- (11-20)-oriented Cd5STe4 surface (R3m), film thickness 6.8 Å: PBE+D3 valence band maximum below the vacuum level 5.2 eV
- Zr2TiN3 (Immm): MACE-MPA-0 (machine-learned potential) E_form -1.7 eV atom⁻¹
- (11-20)-oriented beta-KBiS2 surface, film thickness 10.4 Å: PBE computed Eg^dir 1.239 eV; vs experiment: bulk KBiS2 (alloy, Fm-3m): band gap 1.23 eV (diffuse reflectance)
- MgY2Ge2 (P4/mbm), neutral magnesium vacancy defect, 30-atom supercell, referenced to the pure elements: PBEsol E_form 2.0 eV